When cubic Hg3MnSe4 (P-43m, #215) (spin-paired calculation) is calculated with r2SCAN, the mean atomic volume is 27.6 Å³/atom.
We ran optPBE-vdW on cubic CGa2Ti6 (Fm-3m, #225) and found that its mean atomic volume is 15.4 Å³/atom.
We ran WC on hexagonal GeRuTa (P-6m2, #187) and found that its mean atomic volume is 15.3 Å³/atom.
We ran OFR2 on tetragonal Ag6As2Sr (P4/mmm, #123) (P = 12 GPa) and found that its mean atomic volume is 17.4 Å³/atom.
We ran PET-OMAD-S (machine-learned potential) on tetragonal BNi2 (I4/mcm, #140) (uniaxial [001] strain of -0.5%) and found that its mean atomic volume is 8.5 Å³/atom. Experimentally, unstrained BNi2 (I4/mcm) has a volume of 8.82 Å³/atom (diffraction).
We ran HSE06 on monoclinic Cd2Cs2Cu2SSe3 (Cm, #8) (uniaxial [100] strain of +0.75%) and found that its mean atomic volume is 30.3 Å³/atom.
When Mn2N (Pbcn) (no spin) is calculated with PBEsol, the mean atomic volume is 8.8 Å³/atom.
We ran EAM (force field) on monoclinic AgCo3Cu4 (P2/m, #10) and found that its mean atomic volume is 12.4 Å³/atom.
When Sr2IrO4 (I4/mmm) is calculated with LDA (remark: doubtful), the mean atomic volume is 13.4 Å³/atom. In the lab, Sr2IrO4 (I41/acd) shows a volume of 13.89 Å³/atom (diffraction).
We ran SevenNet-l3i5 (machine-learned potential) on cubic F6HoLiRb2 (Fm-3m, #225) and found that its mean atomic volume is 16.4 Å³/atom.
We ran HSE06 on tetragonal N5Sc4Zr (I4/m, #87) and found that its mean atomic volume is 11.4 Å³/atom.
When orthorhombic Cd3STe2 (Imm2, #44) ((001) biaxial strain, ε = -3%) is calculated with Stillinger-Weber (force field), the mean atomic volume is 29.7 Å³/atom.
We ran PBEsol on rhombohedral As2S3 (R-3c, #167) and found that its mean atomic volume is 21.6 Å³/atom. In experiments on As2S3 (P21/c), the volume is 23.14 Å³/atom (diffraction).
We ran r2SCAN on trigonal Al2As3Ga2P (P3m1, #156) and found that its mean atomic volume is 22.2 Å³/atom.
We ran PBEsol on orthorhombic CuHf2N4Y (Cmcm, #63) and found that its mean atomic volume is 11.8 Å³/atom.
When Ni5GaP (P4/mmm) is calculated with HSE03, the mean atomic volume is 11.3 Å³/atom.
We ran N12 on tetragonal AgAlO2 (I-42d, #122) and found that its mean atomic volume is 12.4 Å³/atom. As measured, AgAlO2 (P63/mmc) has a volume of 11.09 Å³/atom (diffraction).
When Pb5S2Se2Te (C2/m) is calculated with PET-OMAD-S (machine-learned potential), the mean atomic volume is 28.4 Å³/atom.
We ran SevenNet-l3i5+D3(BJ) (machine-learned potential) on trigonal Hg3S2Te2Zn (P3m1, #156) and found that its mean atomic volume is 28.6 Å³/atom.
We ran PBEsol on tetragonal PtS (P42/mmc, #131) ((001) biaxial strain, ε = +1.5%) and found that its mean atomic volume is 18.6 Å³/atom. Experiment gives unstrained PtS (P42/mmc) a volume of 18.36 Å³/atom (diffraction).
When hexagonal BiIn2Ni3 (P6/mmm, #191) ((0001) biaxial strain, ε = +1.5%) is calculated with r2SCAN, the mean atomic volume is 18.0 Å³/atom.
We ran MACE-MPA-0 (machine-learned potential) on orthorhombic FeMnPdPt (Imm2, #44) and found that its mean atomic volume is 14.5 Å³/atom.
When Mg4IrAuIn2 (P-6m2) is calculated with HSE06, the mean atomic volume is 20.0 Å³/atom.
When KNaBeGeCl6 (R3) (-1% biaxial strain in the (0001) plane) is calculated with PET-OMat-S+D3(BJ) (machine-learned potential) (remark: doubtful: it relaxed to a cell whose proportions differ from the given one's by over 8%), the mean atomic volume is 27.2 Å³/atom.